olshanskyite (Ca2[B3O3(OH)6](OH)·3H2O): theory against experiment

Volume: calculated: r2SCAN 7.95 Å³/atom | expt.: 8.11 Å³/atom (diffraction)